TaNbC2 (space group P-6m2)
functional: PBE
volume: 11.5 Å³ per atom

InGa3O6 (space group Cm)
functional: CHGNet 0.3.0 (machine-learned potential)
volume: 11.8 Å³ per atom

SnSi (space group Pmma), Pmm2 site ordering, fraction of unlike pairs = 50%
functional: PBE
volume: 27.7 Å³ per atom

Sn6SiO8 (space group P63mc)
functional: PBE
volume: 19.1 Å³ per atom
experimental value: volume 18.77 Å³/atom (diffraction)

WMoS4 (space group Pmma)
functional: GFN1-xTB (tight binding)
remark: doubtful: it relaxed to a cell whose proportions differ from the given one's by over 8%
volume: 17.3 Å³ per atom

WGeSi2O8 (space group C2/m)
functional: PBE
volume: 9.6 Å³ per atom

CsSnI2Br (space group Imma), Imma order
functional: PBE
volume: 47.5 Å³ per atom

Hf3Ti3N4O6 (space group Cm)
functional: SevenNet-l3i5+D3(BJ) (machine-learned potential)
volume: 12.7 Å³ per atom